Simulation summary

| formula | symmetry | case | theory | result | experiment |
|---|---|---|---|---|---|
| tetragonal Ga2Al4P3Sb3 | P-4m2 | under biaxial strain of -3.6% in the (001) plane, other dimensions fixed | HSE12s | computed electronic band gap 0.83 eV | - |
| monoclinic Pb7STe6 | C2/m | +1% (001) biaxial strain | r2SCAN | V/N 34.1 A^3/atom | - |
| CoNiGe2 | P21/m | - | r2SCAN | formation enthalpy -0.03 eV per atom | - |
| monoclinic MgZnO2 | Cm | - | PBEsol | computed E_g^dir 1.760 eV | MgZnO2 (alloy, P63mc): band gap 4.5 eV (film) |
| TiSi2-type titanium digermanide | - | uniaxial [100] strain of +1% | r2SCAN | electronic DOS in a window of about ±0.2 eV centered on the Fermi energy 0.331 states/eV per atom; E_strained − E_unstrained 0.981 meV atom⁻¹; uniaxial tensile stress (negative in compression) 2.098 GPa | - |
| Hf4BN3 | Pm-3m | - | HSE12s | electronic DOS in a window of about ±0.2 eV centered on the Fermi energy 0.216 states/eV per atom | - |
| Nb4B2GeSe | P-6m2 | on the lattice of Nb4B2SnSe | PBEsol | computed electronic band gap 0.00 eV | - |
| monoclinic Au2HgSiS3Se | Cm | - | r2SCAN | V/N 23.9 A^3/atom | - |
| tetragonal carbon dioxide | P4_2/mnm | - | DD-r2SCANH | computed electronic band gap 11.94 eV | - |
| trigonal AsSeBr | P3m1 | - | r2SCAN+D3(BJ) | photon energy at which the absorption coefficient reaches 10 μm⁻¹ 1.696 eV; optical reflectivity at a wavelength of 589 nm 40.74 %; refractive index at 589 nm 4.329; extinction coefficient k at 589 nm 0.906; refractive index at 193 nm 0.628; extinction coefficient k at 193 nm 1.851 | - |
| rhombohedral In4Ga3P6Sb | R3m | - | HISS+SOC | computed E_g^dir 0.404 eV | - |
| monoclinic ZrW3O8 | Cm | - | TASK | computed electronic band gap 0.00 eV | - |
| Bi2InS4I | C2/m | - | r2SCAN | hole eff. mass (directional harmonic avg.) 0.782 m₀ | - |
| tetragonal Ni3Ga | I4/mmm | - | PBEsol | elastic constant C33 240.2 GPa; elastic constant C44 128.2 GPa; Poisson's ratio (Voigt–Reuss–Hill average) 0.342; v_L (polycrystal) 5.741 km/s; polycrystalline shear wave velocity 2.813 km/s; elastic Debye temperature θ_D 423.2 K | - |
| Sn2Ge5Te7 | R-3m | -2% uniaxial strain along [0001] | PBEsol | V/N 27.0 A^3/atom | - |
| cubic Cs2TlAlCl6 | Fm-3m | +0.75% (111) biaxial strain | HSE06 | computed electronic band gap 4.85 eV | - |